DFT results

* clinopyroxene CaMnSi2O6: r2SCAN+U shear elastic modulus 57.9 GPa, tensile modulus 147 GPa
* Ni2CrS4 (space group Cm, monoclinic): DFT-r2SCAN shear elastic modulus 44 GPa, tensile modulus 111 GPa
* MnOs (space group Pmma, orthorhombic): DFT-r2SCAN shear elastic modulus 115 GPa, tensile modulus 291 GPa
* SrCu2CdSn (space group Cm, monoclinic), no spin: DFT-r2SCAN shear elastic modulus 19.8 GPa, tensile modulus 53.3 GPa
* Hf2Mn3Ni (space group R-3m, rhombohedral): DFT-r2SCAN shear elastic modulus 92 GPa, tensile modulus 216 GPa
* SrAl2Se4 (space group Fddd): DFT-r2SCAN shear elastic modulus 22 GPa, tensile modulus 55 GPa
* CuGa2AsSe2 (space group I-4m2, tetragonal): r2SCAN+rVV10 shear elastic modulus 36 GPa, tensile modulus 93 GPa
* CdCr2Te4 (space group Fd-3m, cubic): DFT-r2SCAN shear elastic modulus 23 GPa, tensile modulus 60 GPa
* BaCrF5 (space group P2_12_12_1, orthorhombic): r2SCAN+U shear elastic modulus 26 GPa, tensile modulus 67 GPa
* Cu6ZnSi (space group Fm-3m): DFT-r2SCAN shear elastic modulus 39 GPa, tensile modulus 108 GPa
* Ca4Bi2O (space group I4/mmm): r2SCAN+rVV10 shear elastic modulus 35 GPa, tensile modulus 85 GPa
* CaCo2Ni3 (space group Cmmm, orthorhombic): DFT-r2SCAN shear elastic modulus 58 GPa, tensile modulus 152 GPa
* Ti6AuIn (space group Pm-3, cubic): DFT-r2SCAN shear elastic modulus 72 GPa, tensile modulus 181 GPa
* RbKS2 (space group P-62m, hexagonal): r2SCAN+rVV10 shear elastic modulus 10 GPa, tensile modulus 25 GPa
* Li2MoO4 (lithium molybdate) (space group R-3, rhombohedral): r2SCAN+U shear elastic modulus 18 GPa, tensile modulus 49 GPa
* MnAlB (space group Cmcm): DFT-r2SCAN shear elastic modulus 106 GPa, tensile modulus 250 GPa
* TaVO5 (space group Pnma, orthorhombic): DFT-r2SCAN shear elastic modulus 48 GPa, tensile modulus 127 GPa
* 1T-SnSeS: r2SCAN+rVV10 shear elastic modulus 21 GPa, tensile modulus 53 GPa
* Sc2CuSi2 (space group P4/mbm): DFT-r2SCAN shear elastic modulus 76 GPa, tensile modulus 184 GPa
* In2SnTe (space group I-42d, tetragonal): r2SCAN+rVV10 shear elastic modulus 17 GPa, tensile modulus 44 GPa
* HfV2O7 (space group Pa-3): r2SCAN+U shear elastic modulus 34 GPa, tensile modulus 89 GPa; vs observed: HfV2O7 (Pa-3): Young's modulus = 73 GPa (film, nanoindentation)
* Ga2Ti7O6 (space group C2/m): DFT-r2SCAN shear elastic modulus 103 GPa, tensile modulus 259 GPa
* YMn2B6 (space group Immm, orthorhombic): DFT-r2SCAN shear elastic modulus 179 GPa, tensile modulus 416 GPa
* MnP-type rhodium germanide: DFT-r2SCAN shear elastic modulus 64 GPa, tensile modulus 170 GPa